crystal & symmetry & system & experiment & method & remark & result \\
\hline
CuS & P-3m1 & - & CuS (P63/mmc): density = 4.68 g/cm³, cohesive energy = 668 kJ/mol, or 3.46 eV per atom (heats of formation) & r2SCAN+rVV10 & - & density ρ 4.66 g/cm3; E_coh 3.84 eV atom⁻¹; D(EF) 0.746 per eV per atom \\
Rh4Sb3As & Pm & - & - & r2SCAN & - & magnetic moment 0.00 μ_B/atom \\
Ga5RuO4 & P-42m & - & - & r2SCAN & - & magnetic moment 0.00 μ_B/atom \\
Mo4Fe4GeSi3 & Pmn2_1 & (010) facet & - & r2SCAN & - & work function 4.43 eV \\
Co3Pt & P-6m2 & - & - & r2SCAN & - & G-modulus 101 GPa; E 263 GPa \\
B2O3-I & - & - & density = 2.56 g/cm³ (B2O3-I (hexagonal)), cohesive energy = 6.4718 eV per atom (hexagonal, 0 K) & r2SCAN & - & density ρ 2.53 g/cm3; E_compound − E_competing phases -1553 meV per atom; E_coh 6.72 eV atom⁻¹ \\
Ni2Sc2Te5 & R-3m & - & - & r2SCAN+rVV10 & - & formation energy from the elements -0.70 eV atom⁻¹ \\
CaHfO & P3m1 & no spin & - & r2SCAN & - & formation energy from the elements -2.11 eV atom⁻¹ \\
Zr2Sb2O7 & P4_2/ncm & - & - & r2SCAN & - & magnetic moment 0.00 μ_B/atom \\
TiTa2AgZnSn2Ge & Cm & - & - & r2SCAN & - & density ρ 9.68 g/cm3; E_compound − E_competing phases 104 meV per atom; E_coh 4.58 eV atom⁻¹; D(EF) 0.38 per eV per atom \\
cubic SrHfO3 & Pm-3m & - & - & r2SCAN & - & average volume per atom 14.0 Å3/atom \\
Co3RhBi4 & P-3m1 & - & - & r2SCAN+rVV10 & - & min ω_opt(Γ) 58 cm-1; maximum phonon frequency ω_max at the Gamma point (no NAC) 203 cm-1 \\
ZrSnSiO6 & C2/m & - & - & r2SCAN+rVV10 & - & calculated electronic band gap 1.96 eV \\
BaC & C2/m & no spin & - & r2SCAN & - & average volume per atom 34.7 Å3/atom \\
Cs2Au2CdBi2 & C2/m & - & - & HSEsol & - & calculated direct gap Eg^dir 2.05 eV; calculated Eg^SOC 1.45 eV; density ρ 6.31 g/cm3; E_compound − E_competing phases 59 meV per atom \\
MgTiTa2N4 & Pmma & - & - & r2SCAN with spin-orbit coupling & - & signed inversion gap at the r2SCAN level (positive if normal, negative if inverted) -1.02 eV \\
Sc2RhO5 & Cc & - & - & HSE06 & the magnetic order is undecided & maximum local magnetic moment 0.48 μB; μ0M 0.13 T; energy by which FM order is favored over the best competing order 24 meV per magnetic atom \\
TaMoO & Pmn21 & - & - & r2SCAN & - & formation energy from the elements -1.30 eV atom⁻¹ \\
HfFeP & Pnma & no spin & - & r2SCAN & - & formation energy from the elements -0.92 eV atom⁻¹ \\
Li4MnSi2O7 & Cc & - & - & HSE06 & - & maximum local magnetic moment 4.04 μB; μ0M 0.40 T; energy by which FM order is favored over the best competing order -1 meV per magnetic atom \\
Th2MnFeCo2Si4 & P-4m2 & - & - & r2SCAN & - & stabilisation energy of spiral magnetic order with respect to the lowest-energy collinear order 0.0 meV per magnetic atom; spin-spiral rotation angle per unit length 0 ° per nm; canting angle from collinear alignment of the spin spiral's closest spins that rotate relative to each other 0.00 ° \\
CdFe2S4 & P-3m1 & - & - & r2SCAN & - & calculated electronic band gap 0.62 eV \\
LiSm2YTe5 & Cmc2_1 & - & - & r2SCAN & 4f moments left out & magnetic moment 0.00 μ_B/atom \\
Hf3P4 & P-3m1 & - & - & r2SCAN+rVV10 & - & formation energy from the elements -1.15 eV atom⁻¹ \\
Mg19P2N10Te & P6_3/mmc & - & - & r2SCAN & - & average volume per atom 14.2 Å3/atom \\
BaHfAg4 & P2/m & no spin & - & r2SCAN & - & density ρ 8.37 g/cm3; E_coh 3.48 eV atom⁻¹; D(EF) 0.407 per eV per atom \\
MnZn & P4/mmm & no spin & MnZn (Pm-3m): volume = 14.47 Å³/atom (diffraction) & r2SCAN & - & average volume per atom 11.9 Å3/atom \\
Sr4HfTiO8 & P4/mbm & - & - & r2SCAN & - & magnetic moment 0.00 μ_B/atom \\
Cd4MnTeSe4 & I-4 & - & - & r2SCAN+rVV10 & the magnetic order is undecided & maximum local magnetic moment 4.31 μB; μ0M 0.20 T; energy by which FM order is favored over the best competing order -4 meV per magnetic atom \\
Ca2La7Ni3N9 & C2/m & - & - & r2SCAN & - & calculated electronic band gap 0.00 eV \\
Zn3WO5 & P1 & - & - & r2SCAN & - & average volume per atom 11.8 Å3/atom \\
YCoHfN3 & Cm & - & - & r2SCAN & the magnetic order is undecided & magnetic moment 0.17 μ_B/atom \\